Calculated properties

We ran DFT (PBEsol) on Tl2In2GaPb5 (P4/mmm, #123) and found that its bulk modulus B0 is 45 GPa.

We ran r2SCAN meta-GGA on Ti3Sn11O7 (P1, #1) and found that its bulk modulus B0 is 53 GPa.

We ran r2SCAN+U+rVV10 on Ca5MnCl12 (C2/m, #12) and found that its bulk modulus B0 is 19 GPa.

We ran r2SCAN meta-GGA on LiScS2 (R-3m, #166) and found that its bulk modulus B0 is 59 GPa.

We ran r2SCAN+D4 on Bi4Sb2Te3 (P-3m1) and found that its bulk modulus B0 is 34 GPa.

When KAuS (Cmcm, #63) is calculated with r2SCAN+rVV10, the bulk modulus B0 is 22 GPa.

We ran r2SCAN+rVV10 on K2Cu3S2Cl (R-3m) and found that its bulk modulus B0 is 19 GPa.

When Sc2RuSi (Fm-3m, #225) is calculated with r2SCAN meta-GGA, the bulk modulus B0 is 132 GPa.

We ran r2SCAN meta-GGA on Rb3ReO5 (P21, #4) and found that its bulk modulus B0 is 27 GPa.

We ran r2SCAN+rVV10 on Sr2ZnAs2 (Ibam, #72) and found that its bulk modulus B0 is 51 GPa.

We ran r2SCAN meta-GGA on SrGeO3 (Pm-3m) and found that its bulk modulus B0 is 193 GPa. When it is measured, the bulk modulus is 203 GPa (powder, synchrotron X-ray diffraction at 22-55 GPa).

When Rh2Ir (P63/mmc, #194) is calculated with r2SCAN meta-GGA, the bulk modulus B0 is 315 GPa.

When NaNbS2 (P63/mmc) is calculated with r2SCAN+rVV10, the bulk modulus B0 is 86 GPa.

When W4Si3O16 (P-4, #81) is calculated with r2SCAN+U, the bulk modulus B0 is 55 GPa.

When DyLu3Hg4 (Im-3m) is calculated with DFT (PBEsol), the bulk modulus B0 is 80 GPa.

When rhombohedral KIO3 (R3m, #160) is calculated with r2SCAN meta-GGA, the bulk modulus B0 is 26 GPa.